Simulation summary

Calculations on W2CrMoO12 (Imm2) (pressurized to 8 GPa) with DFT (PBEsol) yield a longest distance from Mo to its first shell of neighbours of 1.873 Å and a change in volume of -5.502 %. Measurements on PbTe (Fm-3m) find a volume of 33.73 Å³/atom (diffraction). Calculations on rock-salt PbTe (Fm-3m) with r²SCAN+rVV10 yield a volume of 34.2 Å³ per atom.